Computed values

With G0W0@r2SCAN, we obtain for Na3Se2S (space group P-62m) a G₀W₀ onset energy for fast impact ionization by hot electrons of 9.41 eV, a calculated G0W0 quasiparticle gap used in the ionisation rate calculation of 2.01 eV, a G0W0 onset energy for rapid impact ionization by hot holes of 10.8 eV and a one-shot GW lifetime of electrons 15 eV above the bottom of the conduction band of 1.08 fs. With G0W0@r2SCAN, we obtain for BaTe4O9 (space group C2/c) a G₀W₀ onset energy for fast impact ionization by hot electrons of 8.29 eV, a calculated G0W0 quasiparticle gap used in the ionisation rate calculation of 4.96 eV, a G0W0 onset energy for rapid impact ionization by hot holes of 8.0 eV and a one-shot GW lifetime of electrons 15 eV above the bottom of the conduction band of 1.07 fs. Calculations on Mg3WO6 (space group P2_1/c) with G0W0@r2SCAN yield a G₀W₀ onset energy for fast impact ionization by hot electrons of 10.32 eV, a calculated G0W0 quasiparticle gap used in the ionisation rate calculation of 5.43 eV, a G0W0 onset energy for rapid impact ionization by hot holes of 16.8 eV and a one-shot GW lifetime of electrons 15 eV above the bottom of the conduction band of 1.85 fs. Calculations on Sn5O6 (space group P2_1/c) with G0W0@r2SCAN yield a G₀W₀ onset energy for fast impact ionization by hot electrons of 5.3 eV, a calculated G0W0 quasiparticle gap used in the ionisation rate calculation of 2.63 eV, a G0W0 onset energy for rapid impact ionization by hot holes of 5.9 eV and a one-shot GW lifetime of electrons 15 eV above the bottom of the conduction band of 0.68 fs. With G0W0@r2SCAN, we obtain for MgHg2Te3 (space group Cc) a G₀W₀ onset energy for fast impact ionization by hot electrons of 5.58 eV, a calculated G0W0 quasiparticle gap used in the ionisation rate calculation of 1.21 eV, a G0W0 onset energy for rapid impact ionization by hot holes of 3.6 eV and a one-shot GW lifetime of electrons 15 eV above the bottom of the conduction band of 0.54 fs. With G0W0@r2SCAN, we obtain for orthorhombic perovskite CaHfS3 a G₀W₀ onset energy for fast impact ionization by hot electrons of 5.91 eV, a calculated G0W0 quasiparticle gap used in the ionisation rate calculation of 2.67 eV and a one-shot GW lifetime of electrons 15 eV above the bottom of the conduction band of 0.53 fs. Calculations on CaGeTe2 (space group R-3m) with G0W0@r2SCAN yield a G₀W₀ onset energy for fast impact ionization by hot electrons of 4.45 eV, a calculated G0W0 quasiparticle gap used in the ionisation rate calculation of 2.21 eV, a G0W0 onset energy for rapid impact ionization by hot holes of 3.9 eV and a one-shot GW lifetime of electrons 15 eV above the bottom of the conduction band of 0.38 fs. Calculations on Ge3Ir2Te3 (space group R-3) with G0W0@r2SCAN yield a G₀W₀ onset energy for fast impact ionization by hot electrons of 4.02 eV, a calculated G0W0 quasiparticle gap used in the ionisation rate calculation of 1.30 eV, a G0W0 onset energy for rapid impact ionization by hot holes of 4.1 eV and a one-shot GW lifetime of electrons 15 eV above the bottom of the conduction band of 0.60 fs. With G0W0@r2SCAN, we obtain for InSbTe3 (space group R3m) a G₀W₀ onset energy for fast impact ionization by hot electrons of 2.63 eV, a calculated G0W0 quasiparticle gap used in the ionisation rate calculation of 0.28 eV, a G0W0 onset energy for rapid impact ionization by hot holes of 2.2 eV and a one-shot GW lifetime of electrons 15 eV above the bottom of the conduction band of 0.46 fs. With G0W0@r2SCAN, we obtain for In4Te3 (space group Pnnm) a G₀W₀ onset energy for fast impact ionization by hot electrons of 3.93 eV, a calculated G0W0 quasiparticle gap used in the ionisation rate calculation of 0.57 eV, a G0W0 onset energy for rapid impact ionization by hot holes of 3.3 eV and a one-shot GW lifetime of electrons 15 eV above the bottom of the conduction band of 0.45 fs. In experiments on it, the band gap is 0.48 eV. With G0W0@r2SCAN, we obtain for 1T-TiS2 a G₀W₀ onset energy for fast impact ionization by hot electrons of 3.88 eV, a calculated G0W0 quasiparticle gap used in the ionisation rate calculation of 0.66 eV, a G0W0 onset energy for rapid impact ionization by hot holes of 3.2 eV and a one-shot GW lifetime of electrons 15 eV above the bottom of the conduction band of 0.37 fs. When it is measured, the band gap is 0.3 eV (give or take 0.1, an indirect gap, at an unstated temperature, by angle-resolved photoemission, on a nearly stoichiometric sample). With G0W0@r2SCAN, we obtain for ordered Hf0.5Zr0.5S3 (space group Pm) a G₀W₀ onset energy for fast impact ionization by hot electrons of 6.19 eV, a calculated G0W0 quasiparticle gap used in the ionisation rate calculation of 2.25 eV, a G0W0 onset energy for rapid impact ionization by hot holes of 4.5 eV and a one-shot GW lifetime of electrons 15 eV above the bottom of the conduction band of 0.60 fs. Calculations on Sr4AsI5 (space group C2/m) with G0W0@r2SCAN yield a G₀W₀ onset energy for fast impact ionization by hot electrons of 6.93 eV, a calculated G0W0 quasiparticle gap used in the ionisation rate calculation of 3.56 eV, a G0W0 onset energy for rapid impact ionization by hot holes of 8.6 eV and a one-shot GW lifetime of electrons 15 eV above the bottom of the conduction band of 0.62 fs. Calculations on Ba2HfO4 (space group I4/mmm) with G0W0@r2SCAN yield a G₀W₀ onset energy for fast impact ionization by hot electrons of 9.21 eV, a calculated G0W0 quasiparticle gap used in the ionisation rate calculation of 5.33 eV, a G0W0 onset energy for rapid impact ionization by hot holes of 10.5 eV and a one-shot GW lifetime of electrons 15 eV above the bottom of the conduction band of 1.17 fs. With G0W0@r2SCAN, we obtain for black phosphorus (P) (space group Cmce) a G₀W₀ onset energy for fast impact ionization by hot electrons of 4.3 eV, a calculated G0W0 quasiparticle gap used in the ionisation rate calculation of 0.70 eV, a G0W0 onset energy for rapid impact ionization by hot holes of 4.6 eV and a one-shot GW lifetime of electrons 15 eV above the bottom of the conduction band of 0.45 fs. In the lab, it shows a band gap of 0.33 eV (black phosphorus (orthorhombic), 4.4 K, scanning tunneling spectroscopy). Calculations on PtSeS (space group P3m1) with G0W0@r2SCAN yield a G₀W₀ onset energy for fast impact ionization by hot electrons of 4.44 eV, a calculated G0W0 quasiparticle gap used in the ionisation rate calculation of 0.60 eV, a G0W0 onset energy for rapid impact ionization by hot holes of 3.8 eV and a one-shot GW lifetime of electrons 15 eV above the bottom of the conduction band of 0.57 fs. With G0W0@r2SCAN, we obtain for YMoB4 (space group Pbam) a G₀W₀ onset energy for fast impact ionization by hot electrons of 2.68 eV, a calculated G0W0 quasiparticle gap used in the ionisation rate calculation of 0.39 eV, a G0W0 onset energy for rapid impact ionization by hot holes of 2.8 eV and a one-shot GW lifetime of electrons 15 eV above the bottom of the conduction band of 0.53 fs. When YMoB4 (Pbam) is measured, the band gap is 0.28 eV (resistivity vs temperature). Calculations on AgMg2InS4 (space group Cm) with G0W0@r2SCAN yield a G₀W₀ onset energy for fast impact ionization by hot electrons of 8.17 eV, a calculated G0W0 quasiparticle gap used in the ionisation rate calculation of 2.03 eV and a one-shot GW lifetime of electrons 15 eV above the bottom of the conduction band of 0.70 fs. Calculations on RaP8 (space group P-1) with G0W0@r2SCAN yield a G₀W₀ onset energy for fast impact ionization by hot electrons of 4.34 eV, a calculated G0W0 quasiparticle gap used in the ionisation rate calculation of 1.63 eV, a G0W0 onset energy for rapid impact ionization by hot holes of 4.2 eV and a one-shot GW lifetime of electrons 15 eV above the bottom of the conduction band of 0.47 fs. With G0W0@r2SCAN, we obtain for ordered Mg0.5Cd0.5Br2 (space group R-3m) a G₀W₀ onset energy for fast impact ionization by hot electrons of 10.05 eV, a calculated G0W0 quasiparticle gap used in the ionisation rate calculation of 5.40 eV, a G0W0 onset energy for rapid impact ionization by hot holes of 13.7 eV and a one-shot GW lifetime of electrons 15 eV above the bottom of the conduction band of 1.16 fs. Calculations on Sn2Sb2Se5 (space group P-3m1) with G0W0@r2SCAN yield a G₀W₀ onset energy for fast impact ionization by hot electrons of 3.13 eV, a calculated G0W0 quasiparticle gap used in the ionisation rate calculation of 0.42 eV, a G0W0 onset energy for rapid impact ionization by hot holes of 3.1 eV and a one-shot GW lifetime of electrons 15 eV above the bottom of the conduction band of 0.44 fs. Calculations on In2AlP3 (space group I-4m2) with G0W0@r2SCAN yield a G₀W₀ onset energy for fast impact ionization by hot electrons of 5.52 eV, a calculated G0W0 quasiparticle gap used in the ionisation rate calculation of 2.23 eV, a G0W0 onset energy for rapid impact ionization by hot holes of 4.9 eV and a one-shot GW lifetime of electrons 15 eV above the bottom of the conduction band of 0.46 fs. With G0W0@r2SCAN, we obtain for Sc3InS6 (space group R3) a G₀W₀ onset energy for fast impact ionization by hot electrons of 5.35 eV, a calculated G0W0 quasiparticle gap used in the ionisation rate calculation of 2.74 eV, a G0W0 onset energy for rapid impact ionization by hot holes of 5.3 eV and a one-shot GW lifetime of electrons 15 eV above the bottom of the conduction band of 0.47 fs. Calculations on InAlO3 (space group P6_3/mmc) with G0W0@r2SCAN yield a G₀W₀ onset energy for fast impact ionization by hot electrons of 13.01 eV, a calculated G0W0 quasiparticle gap used in the ionisation rate calculation of 4.83 eV, a G0W0 onset energy for rapid impact ionization by hot holes of 11.9 eV and a one-shot GW lifetime of electrons 15 eV above the bottom of the conduction band of 4.79 fs.